ordered W0.5Mo0.5O3 [Pm, #6], +3.6% biaxial strain in the (001) plane, other dimensions held
functional: optB88-vdW
calculated smallest valence-to-conduction band gap at the same k-point: 2.574 eV

Ba2MnHgS4 (barium manganese mercury sulfide) [P4/mmm, #123], no spin
functional: PBE
length of lattice vector a: 4.510 Å
c: 10.90 Å
volumetric mass density: 4.930 g/cm³
average nearest-neighbor distance: 2.559 Å

ThRh3 intermetallic [Pm-3m, #221]
functional: SevenNet-0 (machine-learned potential)
E_form: -0.73 eV atom⁻¹
lab value: formation enthalpy -241 kJ/mol (high-temperature direct synthesis calorimetry)

hcp Cd, at 8 GPa
functional: RPBE
DOS near E_F (about ±0.2 eV): 0.232 states/eV per atom
mean Fermi speed: 13.23 10⁵ m/s
intraband plasma frequency ω_p (isotropic average): 7.978 eV
Drude plasma frequency for light polarized in the basal plane: 7.463 eV
c-axis Drude plasma frequency: 8.919 eV
⟨ρλ⟩ (orientational average): 11.84 10⁻¹⁶ Ω m²

GaOSeTl [Pmm2, #25]
functional: MACE-MPA-0 (machine-learned potential)
lowest optical phonon frequency at Γ (imaginary shown as negative): 36.03 cm⁻¹

TlGaSeTe [P4/mbm]
functional: MACE-MPA-0 (machine-learned potential)
E_form: -0.49 eV atom⁻¹

ordered CdS0.25Se0.5Te0.25 [P3m1, #156], P3m1 order with 20% unlike pairs
functional: Stillinger-Weber (force field)
total energy with respect to the P3m1 configuration with 40% unlike-atom pairs: 0.235 meV atom⁻¹

Br4Cl2Cs2Sn [I4/mmm, #139]
functional: MACE-MPA-0 (machine-learned potential)
Voigt–Reuss–Hill shear modulus: 5.94 GPa
E_Hill: 14.59 GPa
stiffness matrix element C11: 16.71 GPa
stiffness matrix element C12: 6.28 GPa
stiffness matrix element C13: 4.98 GPa
stiffness matrix element C33: 14.85 GPa

Hf2ZrS6 [P-3m1], +4.5% shear strain between [11-20] and [1-100]
functional: CHGNet 0.3.0+D3(BJ) (machine-learned potential)
total energy per atom referenced to zero strain: 3.546 meV atom⁻¹
shear stress component: 1.176 GPa

VWTaC3 (vanadium tungsten tantalum carbide) [P3m1, #156]
functional: MS2
DOS near E_F (about ±0.2 eV): 0.465 states/eV per atom

NbCoCu intermetallic [Imma, #74]
functional: PET-OMat-S (machine-learned potential)
remark: without LO-TO splitting
highest-frequency Γ mode without LO–TO splitting: 366 cm⁻¹

InGaAlN3 (indium gallium aluminum nitride) [P3m1, #156]
functional: PBEsol
electron effective mass m*: 0.13 m0

RuCo2Ni2Si10 (ruthenium cobalt nickel silicide) [R3m, #160]
functional: PET-OMat-S (machine-learned potential)
Voigt–Reuss–Hill shear modulus: 45.74 GPa
E_Hill: 124.5 GPa
stiffness matrix element C11: 207.6 GPa
stiffness matrix element C12: 116.5 GPa
stiffness matrix element C13: 118.5 GPa
stiffness matrix element C33: 226.2 GPa

Zr2SnTiO8 [I-42m]
functional: r2SCAN
remark: doubtful: the cell is unstable against strain in DFT
stiffness matrix element C11: 413.5 GPa
stiffness matrix element C12: 148.3 GPa
stiffness matrix element C13: 108.0 GPa
stiffness matrix element C33: 270.5 GPa
stiffness matrix element C44: 20.83 GPa

MnAl2Te4 (manganese aluminum telluride) [I-42m, #121], +5.4% shear strain between [001] and [100]
functional: MACE-MPA-0 (machine-learned potential)
total energy per atom referenced to zero strain: 5.674 meV atom⁻¹
shear stress component: 1.042 GPa

ordered Cd0.5Zn0.5O [R-3m, #166]
functional: PBEsol
DOS near E_F (about ±0.2 eV): 0.014 states/eV per atom
Voigt–Reuss–Hill shear modulus: 50.79 GPa
E_Hill: 138.1 GPa
energy relative to the R3m phase: 10.26 meV atom⁻¹
VRH Poisson's ratio: 0.359
isotropic aggregate V_P: 5.465 km/s

W2MoSi6 (tungsten molybdenum silicide) [C222, #21], -1% biaxial strain in the (001) plane
functional: RPBE
volume per atom: 13.5 A^3/atom

PtAl2 intermetallic [I4/mmm, #139], -3% biaxial strain in the (001) plane, other dimensions held
functional: PBEsol
DOS near E_F (about ±0.2 eV): 0.228 states/eV per atom
mean Fermi speed: 9.473 10⁵ m/s

IPSn [Cm, #8]
functional: PBEsol
min. Sn–1NN distance: 2.524 Å
maximum first-shell bond length around tin: 2.612 Å

SrSnO2S [P4/mmm]
functional: SevenNet-0 (machine-learned potential)
Voigt–Reuss–Hill shear modulus: 58.00 GPa
E_Hill: 146.9 GPa
stiffness matrix element C11: 218.6 GPa
stiffness matrix element C12: 86.30 GPa
stiffness matrix element C13: 38.92 GPa
stiffness matrix element C33: 188.5 GPa

MgAl2HfO6 (magnesium aluminum hafnium oxide) [R32, #155]
functional: PBE
E_form: -2.98 eV atom⁻¹

HgZnSeTe [P3m1], on the lattice of CdZnSeTe
functional: PBEsol
calculated electronic band gap: 0.00 eV

MoReS4 (molybdenum rhenium sulfide) [Cm, #8]
functional: PBE+D3(BJ)
length of lattice vector a: 12.15 Å
unit cell dimension b: 3.119 Å
c: 5.461 Å
volumetric mass density: 6.662 g/cm³
average nearest-neighbor distance: 2.386 Å
∠(a, c) of the conventional cell: 98.72 deg

SSeW, atomically thin sheet, +2.4% biaxial strain in its plane
functional: r2SCAN
remark: without LO-TO splitting
highest-frequency Γ mode without LO–TO splitting: 408 cm⁻¹